Within PBEsol+DMFT, Cs₂VI₃F (space group Immm) (uniaxial strain ε = +2% along [010]) is found to have a maximum long-time d-shell magnetic moment in the paramagnetic phase of 2.994 μ_B and a max. d-shell μ_inst of 3.040 μ_B.

Within r2SCAN meta-GGA, CaMn2As2 (space group P-3m1) (+3% biaxial strain in the (0001) plane) (remark: not the ground state; without LO-TO splitting) is found to have an ω_max(Γ) of 209 cm⁻¹.

TaPd (space group P4/mmm) was studied in r2SCAN meta-GGA, where its density of states N(E) averaged over approximately E_F ± 0.2 eV equals 0.722 states/eV per atom and its average band velocity magnitude at E_F equals 5.338 10⁵ m/s.

Within MACE-MPA-0 (machine-learned potential), LiLa2AuO2Se2 (space group P-4m2) (+1.6% biaxial strain in the (001) plane) is found to have an average volume per atom of 19.6 Å³/atom.

Within DFT (PBEsol), lead metaniobate (space group C2/m) (+3% biaxial strain parallel to (001)) is found to have a total energy per atom referenced to zero strain of 15.49 meV atom⁻¹ and a ⟨σ_∥⟩ (tension positive) of 5.537 GPa.

In₂Al₂Te₃S₃ (space group Cm) was studied in rVV10 (remark: doubtful: the cell and its end members may not have kept one structure), where its energy relative to the composition-weighted average of InAlS₃ and InAlTe₃ in their C2/m forms equals 34.63 meV atom⁻¹.

Within r2SCAN meta-GGA, CsGaSbH (space group P3m1) is found to have a wavenumber of the lowest-lying optical phonon at the Brillouin zone centre (negative if imaginary) of 61.89 cm⁻¹.

When AgCuS (Pmc21) is measured, the volume is 17.63 Å³/atom (120 K, diffraction). Within DFT-LDA, silver copper sulfide (space group P6₃/mmc) is found to have an average volume per atom of 15.1 Å³/atom.

In2Al3As3Bi2 (space group Imm2) was studied in HSE06 hybrid DFT, where its computed lowest direct bandgap equals 0.225 eV.

Within DFT (PBEsol), Na₂SrS₂ (space group P3̄m1) is found to have an electron effective mass of 0.27 m₀.

RbKAg₂Se₂ (space group P4mm) was studied in vdW-DF-C09, where its VRH shear modulus G equals 12.84 GPa, its E_VRH equals 34.36 GPa, its elastic stiffness constant C11 equals 64.43 GPa, its elastic stiffness constant C12 equals 16.36 GPa and its elastic stiffness constant C13 equals 26.64 GPa.

HfCu2 (space group P6/mmm) (+2.25% biaxial strain in the (0001) plane, other dimensions held) was studied in SG4, where its density of states N(E) averaged over approximately E_F ± 0.2 eV equals 0.530 states/eV per atom, its average band velocity magnitude at E_F equals 4.335 10⁵ m/s and its ⟨σ_∥⟩ (tension positive) equals 7.249 GPa.

BaLaZn₂Sb₂ (space group P3̄m1) was studied in PET-MAD-S 1.6 (machine-learned potential), where its formation energy per atom equals -0.85 eV per atom.

Cd₄SSe₂Te (space group R3m) was studied in optB88-vdW (remark: doubtful: it includes the strain energy of another functional's geometry), where its formation energy per atom equals -0.50 eV per atom.

BeSiP2 (space group Pna21) was studied in GLLB-SC, where its computed lowest direct bandgap equals 2.147 eV.

Within SCAN+rVV10, ordered Sn₀.₂₅Si₀.₇₅ (space group R3̄m) (+3% biaxial strain parallel to (0001)) is found to have a computed band gap of 0.24 eV.

Within DFT (PBEsol), InAgSSe (space group R3̄m) is found to have a wavenumber of the lowest-lying optical phonon at the Brillouin zone centre (negative if imaginary) of 34.82 cm⁻¹.

Within DFT (PBEsol), Sr₃Ga₂SnSi (space group Imm2) is found to have a formation energy per atom of -0.57 eV per atom.

Au₂AgCu (space group Immm) was studied in BEEF-vdW, where its formation energy per atom equals -0.01 eV per atom.

Ag₂ScGaSe₄ (space group I4̄) was studied in DFT (PBEsol), where its wavenumber of the lowest-lying optical phonon at the Brillouin zone centre (negative if imaginary) equals 22.17 cm⁻¹, its ε_∞ (isotropic average) equals 8.306 and its directionally averaged long-wavelength refractive index equals 2.882.

Within DFT (PBEsol), CsLaSSe (space group R3m) is found to have a θ_D from the mean sound velocity of 212.5 K.

Ge₄S₃Se₃Te₂ (space group P3m1) (in the unit cell of Sn₄S₃Se₃Te₂) was studied in HSE06 hybrid DFT, where its density of states N(E) averaged over approximately E_F ± 0.4 eV equals 0.379 states/eV per atom.

In the lab, NiS2 (Pa-3) shows a band gap of 0.27 eV. NiS2 (space group P-3m1) was studied in HSE12s, where its computed band gap equals 0.00 eV.

Within DFT-LDA, ordered Sn₀.₁Ge₀.₃Si₀.₆ (space group I4̄m2) (uniaxial strain ε = -3% along [110]) is found to have a computed band gap of 0.00 eV.

NiAuSn (space group I4/mmm) (uniaxial strain ε = +0.75% along [100]) was studied in rev-vdW-DF2, where its density of states N(E) averaged over approximately E_F ± 0.2 eV equals 0.668 states/eV per atom.

Zr₂V₃Mn (space group R3̄m) was studied in MS0, where its density of states N(E) averaged over approximately E_F ± 0.2 eV equals 1.048 states/eV per atom.

V₂Ni (space group Fmmm) (-1% biaxial strain parallel to (010)) was studied in HSE06 hybrid DFT, where its computed band gap equals 0.00 eV.

NbPt₂ (space group I4/mmm) was studied in r2SCAN meta-GGA, where its formation energy per atom equals -0.75 eV per atom.

BaIr₂Cu (space group R3m) (-3.6% biaxial strain parallel to (0001)) was studied in DFT (PBEsol), where its wavenumber of the lowest-lying optical phonon at the Brillouin zone centre (negative if imaginary) equals 59.24 cm⁻¹.

chalcostibite copper antimony disulfide (-1.2% biaxial strain parallel to (100)) was studied in r2SCAN meta-GGA, where its distance from sulfur to the furthest atom in its first coordination sphere equals 2.447 Å and its ε_zz (z normal to the (100) plane) equals 0.548 %.

Ca6SnO8 (space group Fm-3m) (at 3 GPa) was studied in HSE06 hybrid DFT, where its average volume per atom equals 14.1 Å³/atom.

LaCo₂Ga₂ (space group I4/mmm) was studied in r2SCAN meta-GGA (remark: without LO-TO splitting), where its ω_max(Γ) equals 286 cm⁻¹.